First-principles data

## Cu4 Li3 Te4 in P4mm
r²SCAN results
density: 5.83 g/cm³
decomposition energy (negative if stable): 23 meV per atom
total density of states (TDOS) at EF: 0.48 per eV per atom

## Ca1 Na1 Sb1 Te3 in Imm2
HSE06 with spin-orbit coupling results
calculated band gap: 0.25 eV

## Ca2 O8 Zr3 in R-3m
r²SCAN results
density: 4.27 g/cm³
decomposition energy (negative if stable): 73 meV per atom
crystal binding energy relative to isolated atoms: 6.94 eV atom⁻¹

## Ac1 Al1 N2 in Pmmn
r²SCAN results
density: 8.26 g/cm³
decomposition energy (negative if stable): 127 meV per atom
crystal binding energy relative to isolated atoms: 5.56 eV atom⁻¹

## Ca2 N2 Sr1 in Pbcn
r2SCAN+U results
volume per atom: 18.5 Å3/atom

## Bi1 La1 Nd6 O12 in R-3
HSE results
remark: 4f levels left out
calculated band gap: 4.05 eV

## Ba1 Pt2 Sn1 in P63/mmc
r²SCAN results
density: 10.36 g/cm³
decomposition energy (negative if stable): 69 meV per atom
crystal binding energy relative to isolated atoms: 4.96 eV atom⁻¹
total density of states (TDOS) at EF: 0.47 per eV per atom

## zinc titanium nitride in Cc, (0 0 1)-oriented surface
r2SCAN+rVV10 results
remark: may be polar
surface energy: 2.03 J/m²

## Ti2TaC2N in P63/mmc
r²SCAN results
elastic shear modulus: 212 GPa
E: 514 GPa

## Mo1 S24 Sc23 Se23 Te1 in P1
HSE results
calculated band gap: 1.54 eV

## Ni12Si in Im-3
r²SCAN results
density: 8.67 g/cm³
decomposition energy (negative if stable): 144 meV per atom
crystal binding energy relative to isolated atoms: 4.62 eV atom⁻¹
total density of states (TDOS) at EF: 1.12 per eV per atom

## scheelite-type HfSiO4 in I41/a
HSEsol results
volume per atom: 9.5 Å3/atom
experimental value: HfSiO4 (I41/amd): volume 10.73 Å³/atom (diffraction)

## Al6 Ba4 O12 Te1 in I-43m
r2SCAN+rVV10 results
magnetic moment per atom: 0.00 Bohr magnetons per atom

## Cs2 O3 Sn2 in R-3m
r²SCAN results
E_f: -1.56 eV atom⁻¹

## B2 Ni4 P1 in Pnma
r²SCAN results
volume per atom: 9.2 Å3/atom

## corundum-type divanadium trioxide in R-3c, (01-12)-oriented surface
RPBE results
hydrogen adsorption energy calculated with the RPBE functional: 0.37 eV
ΔE_OH* (RPBE): -0.40 eV
energy of adsorption of H minus that of OH using the Hammer–Hansen–Nørskov revised PBE (RPBE) functional: 0.77 eV

## Be1 Mg1 Se2 in Pna21, (1 0 0)-oriented surface
r2SCAN+rVV10 results
surface energy: 0.58 J/m²

## K1 Se4 Tm1 Zr1 in Pnma
r2SCAN+rVV10 results
minimum swap energy ΔE_swap over pairs of unlike atoms: -0.22 eV

## Ta2BC in Cmcm, neutral C vacancy
r²SCAN results
E_f(VX) for the most electronegative element X: 1.03 eV
change in net magnetic moment per vacancy: 0.00 μB

## Bi12 Hf1 O20 in P1
HSE results
calculated smallest valence-to-conduction band separation at the same k-point: 3.52 eV

## Ca1 Mo1 S4 in C2/m, (0 0 1)-oriented surface
DD-RSH-CAM, as a correction to r2SCAN+rVV10 results
depth of the valence band maximum below the vacuum level from DD-RSH-CAM: 7.39 eV
depth of the DD-RSH-CAM conduction band minimum below the vacuum level: 4.92 eV

## Rb3 S32 Ta3 W13 in P-6
r2SCAN+rVV10 results
density: 5.77 g/cm³
decomposition energy (negative if stable): 3 meV per atom
crystal binding energy relative to isolated atoms: 5.67 eV atom⁻¹

## Ga1 Mn1 O8 P2 in P-1
r2SCAN+U results
volume per atom: 10.6 Å3/atom

## Br2 I2 Mg1 Na2 in Cmmm
derived from HSE06, and from the study of self-trapping (r2SCAN+rVV10, with the carrier's self-interaction removed) results
calculated energy gap minus the level depth of the self-trapped hole polaron: 3.25 eV

## Bi1 Si3 Th4 in R-3m
r2SCAN+rVV10 results
E_f: -0.76 eV atom⁻¹

## hafnium iodide in C2/c
G0W0 with spin-orbit coupling results
calculated band gap: 3.35 eV

## ordered Hf1.5Zr1.5W2N3S4Br2F in P3
r²SCAN results
bulk modulus K: 35 GPa

## Sn4B2O11 in P2
r²SCAN results
bulk modulus K: 174 GPa

## Li5Ag3Be4F16·4H2O in P1
HSE results
calculated band gap: 4.36 eV

## Mg1 Rb2 Se4 Sn1 in I-42m
r2SCAN+rVV10 results
density: 4.44 g/cm³
decomposition energy (negative if stable): -17 meV per atom
crystal binding energy relative to isolated atoms: 3.40 eV atom⁻¹

## WSi2N4 in R3m
r²SCAN results
decomposition energy (negative if stable): 28 meV per atom
crystal binding energy relative to isolated atoms: 6.28 eV atom⁻¹

## N20 Re10 Zr3 in Pmma, neutral point defect V_N, N-rich regime
r²SCAN results
energy of formation: 0.25 eV